Calculated properties

rev-vdW-DF2 run on WPd12 (Im-3), (001) surface, 11.0 Å film (remark: doubtful: it includes the strain energy of another functional's geometry) finished: specific surface energy = 1.99 J/m^2
r2SCAN+rVV10 run on tolovkite (IrSbS) (P213), (001) surface, 15.1 Å film finished: specific surface energy = 1.52 J/m^2
HSE06 run on Sc2Al3Ge2 (C2/m) finished: calculated band gap = 0.00 eV
EAM (force field) run on monoclinic W7Mo5 (C2/m) (remark: without LO-TO splitting) finished: highest phonon wavenumber at q = 0 (without LO–TO splitting) = 268 cm^-1
PBEsol run on Sn (Pa-3), (110) surface, 4.2 Å film (remark: doubtful: the cells may differ in a second way, such as a distortion that only some of them made, so their differences needn't come from the stated change) finished: specific surface energy = 0.49 J/m^2; vs experimental value: Sn (I41/amd): mean surface energy = 0.685 J/m² (solid-vapour, at the melting point)
r2SCAN run on hexagonal Hf2IrAl3 (P63/mmc), palladium on the iridium site (PdIr), 1/6 substitution finished: substitutional energy = 0.66 eV
PBEsol run on rhombohedral Pb2CGe (R3m), (11-20) slab, 4.0 Å slab finished: E_vac − E_VBM = 4.46 eV
r2SCAN run on hexagonal Ti2ZnN (P63/mmc), niobium on the titanium site (NbTi), 1/16 substitution finished: DOS within ~0.4 eV of E_F = 0.494 states/eV per atom
PBEsol run on Y6AgAuZn4 (I4/mmm) finished: DOS within ~0.4 eV of E_F = 0.816 states/eV per atom, enthalpy of mixing ΔH_mix from the P4/mmm end members Y3AgZn2 and Y3AuZn2 = -1.309 meV atom⁻¹
PET-MAD-S 1.6 (machine-learned potential) run on triclinic Y5ScAsS5 (P1) finished: K_0 = 89 GPa
PBEsol run on hexagonal Mn2Co2SiGe (P-6m2), (11-20) slab, 6.0 Å slab finished: ⟨d_NN⟩ = 2.364 angstrom, film thickness (nucleus to nucleus) = 4.445 angstrom, minimum interatomic distance = 2.278 angstrom
r2SCAN+rVV10 run on monoclinic Ba4As2ClI (P2/m), sulfur on the chlorine site (SCl), 1/4 substitution finished: substitutional energy = 1.39 eV
r2SCAN run on 2H-CuAlO2 (P63/mmc) finished: lattice parameter a = 2.843 angstrom, unit-cell parameter c = 11.32 angstrom; vs experimental value: a = 2.863, c = 11.314 Å
HSE06 run on triclinic SrCaZn2As3 (P-1), neutral calcium antisite on the strontium site (CaSr), 28-site supercell, all Δμ = 0 relative to the elemental phases (remark: doubtful: it includes the strain energy of another functional's geometry) finished: formation enthalpy = 0.18 eV
HSE06 run on rhombohedral BaV3O8 (R-3), chlorine on the oxygen site (Cl_O) (3-fold site), 1/24 substitution finished: DOS within ~0.4 eV of E_F = 0.000 states/eV per atom, total magnetic moment per cell = 4 μB, largest atomic spin magnetic moment = 1.596 μB
r2SCAN+D3(BJ) run on YMoN3 (Pmc21), (010) surface, 11.8 Å film finished: specific surface energy = 1.25 J/m^2